Computed values

Task: estimate the HSE06 result for the (100) face of MgCu2SiS4 [I-42m] (10.8 Å slab).
Answer: calculated smallest direct gap 2.660 eV
When bulk MgCu2SiS4 (Pmn21) is measured, the optical gap is 3.2 eV (at an unstated temperature, by diffuse reflectance).

Task: estimate the HSE06 result for NaInSi2O6 [C2/c].
Answer: calculated smallest direct gap 5.700 eV

Q: What does BLYP give for Cd5S2Se3 [R3m]?
A: The calculated smallest direct gap is 0.510 eV.

Q: What does HSE06 give for the (100) face of Sr3AsSb [Pmmn] (7.1 Å slab)?
A: The calculated smallest direct gap is 0.593 eV.

Q: What does HSEsol give for the (100) face of Li5CuO4 (lithium copper oxide) [C2/m] (8.9 Å slab)?
A: The calculated smallest direct gap is 2.408 eV.

Q: What does HSE03 give for the (010) face of anti-PbCl2-type Cs2S (13.2 Å slab)?
A: The calculated smallest direct gap is 1.953 eV.

Task: estimate the HSE06 result for the (100) surface of Bi2Se3 [P21/m] (14.4 Å film).
Answer: calculated smallest direct gap 1.729 eV
As measured, bulk Bi2Se3 (tetradymite, R-3m) has a band gap of 0.27 eV (298 K).

Task: estimate the HSE06+D3 result for a sheet of Zr2S3Se [C2/m] (2 layers).
Answer: calculated smallest direct gap 1.612 eV

Q: What does HSE06 give for the (100) surface of In2GaAsSb2 [I-4m2] (8.8 Å film)?
A: The calculated smallest direct gap is 1.183 eV.

Q: What does N12 give for LuNbO4 (lutetium niobium oxide) [C2/m]?
A: The calculated smallest direct gap is 3.890 eV.

Task: estimate the r2SCAN result for the (010) face of K3F2Br [Immm] (13.1 Å slab).
Answer: calculated smallest direct gap 4.547 eV

Q: What does sX-LDA give for the (001) face of BaMgO2 (barium magnesium oxide) [Pnma] (12.0 Å slab)?
A: The calculated smallest direct gap is 4.050 eV.

Task: estimate the LDA result for the (001) face of K2TlBr3 (potassium thallium bromide) [Immm] (20.9 Å slab).
Answer: calculated smallest direct gap 3.386 eV

Task: estimate the rVV10 result for Hf4ZrSe10 (hafnium zirconium selenide) [C2/m].
Answer: calculated smallest direct gap 0.749 eV

Task: estimate the HSE12s result for Ba5P4 (barium phosphide) [Cmce].
Answer: calculated smallest direct gap 1.729 eV

Task: estimate the PBEsol result for the (110) face of HfO2 (hafnium oxide) [C2/m] (8.9 Å slab).
Answer: calculated smallest direct gap 4.721 eV
Experiment gives bulk HfO2 (monoclinic, P21/c) a smallest direct gap of 5.61 eV (powder, 300 K, diffuse reflectance).

Q: What does HSE06 give for the (001) surface of Ti2AlO5 [Cmcm] (9.7 Å film) (remark: doubtful)?
A: The calculated smallest direct gap is 0.406 eV.

Q: What does HSE06 give for the (010) surface of ScBi3Se6 [P21/m] (4.0 Å film)?
A: The calculated smallest direct gap is 1.970 eV.

Q: What does r2SCAN give for ScAgSe2 (scandium silver selenide) [P-3m1]?
A: The calculated smallest direct gap is 1.506 eV.

Q: What does TM give for KLiS (potassium lithium sulfide) [P4/nmm]?
A: The calculated smallest direct gap is 3.134 eV.

Q: What does rev-vdW-DF2 give for a sheet of Cu2CrSe4 [P-42m] (2 layers) (remark: doubtful: the gap is so narrow that the bands may be crossed or inverted)?
A: The calculated smallest direct gap is 0.276 eV.

Q: What does r2SCAN+D3(BJ)-ATM give for ScIn4N5 (scandium indium nitride) [Cm]?
A: The calculated smallest direct gap is 0.830 eV.

Q: What does HSE06 give for the (11-20) face of SrCaNCl [R3m] (7.5 Å slab)?
A: The calculated smallest direct gap is 1.736 eV.

Q: What does LDA give for the (010) face of Cu2HgSiSSe3 [Cm] (12.0 Å slab)?
A: The calculated smallest direct gap is 0.912 eV.

Q: What does HSE06 give for the (110) face of ScInZnSe3 (scandium indium zinc selenide) [Cmcm] (3.7 Å slab)?
A: The calculated smallest direct gap is 2.254 eV.

Q: What does HISS+SOC give for the (010) face of Pb2Sn2HgS5 (lead tin mercury sulfide) [Cm] (8.3 Å slab)?
A: The calculated smallest direct gap is 2.004 eV.

Task: estimate the r2SCAN result for InAl4N2P3 [R3m].
Answer: calculated smallest direct gap 0.206 eV

Q: What does LDA give for the (100) face of In2GaP2Sb [I-4m2] (4.2 Å slab)?
A: The calculated smallest direct gap is 0.450 eV.

Task: estimate the HSE06 result for the (010) face of BaCaO2 (barium calcium oxide) [Pnma] (5.5 Å slab).
Answer: calculated smallest direct gap 2.454 eV

Task: estimate the rVV10 result for HfS2 (hafnium sulfide) [R-3m].
Answer: calculated smallest direct gap 1.894 eV

Task: estimate the HSE06 result for the (100) face of ZnInNO [Pca21] (11.7 Å slab).
Answer: calculated smallest direct gap 1.514 eV

Q: What does HSE06 give for the (100) face of tetragonal Ba2YTaO6 (5.9 Å slab)?
A: The calculated smallest direct gap is 4.697 eV.
Experimentally, bulk Ba2YTaO6 (Fm-3m) has a band gap of 4.6 eV (powder, diffuse reflectance).